In the lab, As (R-3m) shows a bulk modulus of 41.2 GPa (single crystal, single-crystal X-ray diffraction in helium at room temperature).
Task: estimate the GGA-PBE result for simple cubic As.
Answer: compression modulus 80 GPa

Task: estimate the MACE-MPA-0 (machine-learned potential) result for Ti4AlC2As (P-6m2).
Answer: compression modulus 152 GPa

Task: estimate the GGA-PBEsol result for BaSrHfTiO6 (F-43m).
Answer: compression modulus 178 GPa

Q: What does GGA-PBE give for CsAu3PCl (P3m1)?
A: The compression modulus is 11 GPa.

Task: estimate the MACE-MPA-0 (machine-learned potential) result for TiSiO4 (Pmc21).
Answer: compression modulus 13 GPa

Q: What does PET-MAD-S 1.6 (machine-learned potential) give for cubic BaZrO3 (at a pressure of 5 GPa)?
A: The compression modulus is 174 GPa.

Q: What does PET-OMat-S (machine-learned potential) give for Zr2VRu3Si3 (Amm2)?
A: The compression modulus is 187 GPa.

Q: What does GGA-PBE give for TiGe (P63/mmc)?
A: The compression modulus is 81 GPa.

Q: What does optB88-vdW give for CdI2-type ZrSe2 (in the SnSe2 lattice)?
A: The compression modulus is 32 GPa.

Q: What does Stillinger-Weber (force field) give for Hg2Zn3S4Se (R3m)?
A: The compression modulus is 80 GPa.

Q: What does MACE-MPA-0 (machine-learned potential) give for AgAu2Sn (Pmm2)?
A: The compression modulus is 81 GPa.

As measured, Fe (Im-3m) has a bulk modulus of 170 GPa (293 K).
Q: What does DFT-LDA give for alpha-Fe?
A: The compression modulus is 241 GPa.